* BaSrPtZn (space group R3m): LDA atomic volume 32 Å^3/atom
* zinc-blende beryllium sulfide (space group F-43m, #216), under uniaxial strain of -1% in the [110] direction: PET-OMat-S+D3(BJ) (machine-learned potential) atomic volume 14 Å^3/atom
* NaAcPH (space group P4/nmm): r2SCAN atomic volume 21 Å^3/atom
* Al4Se3S3 (space group Cm, #8): rVV10 atomic volume 22 Å^3/atom
* TiRh3 (space group Pm-3m), -3% uniaxial strain along [001]: PBEsol atomic volume 14 Å^3/atom [experiment: unstrained TiRh3 (Pm-3m): volume 13.96 Å³/atom (diffraction)]
* intermetallic W6MoRh (space group Cmmm, #65): r2SCAN+SOC atomic volume 16 Å^3/atom
* BaMg3La2 (space group P4/mmm), -3% uniaxial strain along [110]: PBEsol atomic volume 32 Å^3/atom
* germanium ditelluride (GeTe2) (space group P41212, #92): r2SCAN+rVV10 atomic volume 33 Å^3/atom